Simulation summary

Formula; Symmetry; Case; Method; Remark; Result; lab value
NbSTe; P-6m2; Bi substituting for S, 1 in 8; vdW-DF2; doubtful: it includes the strain energy of another functional's geometry; substitution energy E_sub 2.30 eV; -
HfPdSi; Pnma; neutral Si interstitial, 24-atom cell, from the pure elements; DFT (PBE); -; E_f 4.23 eV; -
α-LiAlO2; R-3m; neutral H interstitial, 28-atom cell, from the pure elements; MACE-MPA-0 (machine-learned potential); -; E_f 2.20 eV; -
orthorhombic molybdenum tungsten silicide (Mo₃WSi₈); Immm, no. 71; -; SevenNet-l3i5 (machine-learned potential); -; cell volume per atom 13.6 Å3/atom; -
orthorhombic palladium nickel germanide (PdNiGe₂); Pmn2₁, no. 31; -; SevenNet-0 (machine-learned potential); without LO-TO splitting; ω_max(Γ) 229 cm^-1; -
CuTeBr; Fddd; sheet, 2 layers; rSCAN; -; E_vac − E_CBM 4.29 eV; -
rhombohedral SnBiSbTe₄; R3m, no. 160; atomically thin sheet, 1 layer; optB88-vdW; doubtful; E_vac − E_CBM 4.51 eV; -
monoclinic Zr₂N₂O; Cm, no. 8; -; DFT (PBEsol); -; cell volume per atom 11.9 Å3/atom; -
tetragonal Fe-Co-Ni compound FeCoNi₂; P4mm, no. 99; -; PET-OMat-S (machine-learned potential); -; cell volume per atom 11.0 Å3/atom; -
thortveitite-type Mg₂As₂O₇; -; substitutional phosphorus impurity at the oxygen site (P_O) (site 2 of 3), 7.14% P; HSE06@PBE; -; "calculated occupied-unoccupied gap 1.243 eV; net spin magnetisation per cell 1 μB; largest atomic spin magnetic moment 0.321 μB"; -
Na6ZnGe2; C2/m; (010) surface, 7.8 Å film; DFT (r2SCAN); -; density of states N(E) averaged over approximately E_F ± 0.2 eV 0.342 states/eV per atom; -
trigonal TiSiC₂; P3m1, no. 156; neutral carbon-site vacancy (V_C) (site 2 of 6), 36-atom cell, from the pure elements; DFT (r2SCAN); -; E_f 1.51 eV; -
TaNbC; P3m1; neutral Ta interstitial, 27-atom cell; DFT (r2SCAN); -; density of states N(E) averaged over approximately E_F ± 0.4 eV 0.372 states/eV per atom; -
tetragonal Bi₂OS₂; P4/nmm, no. 129; atomically thin sheet, 1 layer; PET-OMat-S+D3(BJ) (machine-learned potential); -; cleavage energy 0.68 J m⁻²; -
rhombohedral In₂TeSe; R3m, no. 160; atomically thin sheet, 1 layer; HSE06@PBE; -; calculated band gap 1.79 eV; -
monoclinic cadmium tin oxide (CdSn₂O₃); C2/m, no. 12; substitutional fluorine impurity at the oxygen site (F_O) (next to 1 Cd and 3 Sn), 1 in 18; r2SCAN+D3(BJ); -; substitution energy E_sub 0.11 eV; -
AlSb; F-43m; (110) surface, 8.8 Å film; DFT (PBE); -; ionization energy 4.86 eV; ionisation energy 5.15 eV (single crystal, (110) face, photoelectric threshold)
monoclinic lutetium vanadium sulfide (LuVS₆); Pm, no. 6; -; vdW-DF-C09; -; density of states N(E) averaged over approximately E_F ± 0.2 eV 0.286 states/eV per atom; -
hexagonal Ag-In compound AgIn; P6̄m2, no. 187; -; PW91; -; density of states N(E) averaged over approximately E_F ± 0.4 eV 0.319 states/eV per atom; -
tetragonal SrHfO3; I4/mcm; -; DFT (PBEsol); -; CBM effective mass 0.62 m_e; -
tetragonal Ti-Nb-Ru compound TiNbRu₂; P4/mmm, no. 123; -; MACE-MPA-0 (machine-learned potential); -; "arithmetic mean of the Voigt and Reuss shear moduli 72.51 GPa; Young's modulus E in the Hill approximation 196.1 GPa; stiffness matrix element C11 363.6 GPa; stiffness matrix element C12 119.2 GPa; stiffness matrix element C13 175.3 GPa; stiffness matrix element C33 326.4 GPa"; -
(112̄0) rhombohedral Mg₄SiGe surface; R3̄m, no. 166; 4.5 Å film; DFT (PBE); -; E_vac − E_CBM 3.35 eV; -
(1 1 0) zinc-blende CdTe surface; -; 7.0 Å film; LAK; -; ionization energy 5.49 eV; ionisation energy 5.8 eV ((110) face)
In3PSb2; P3m1; -; DFT (PBEsol); -; formation energy -0.07 eV atom⁻¹; -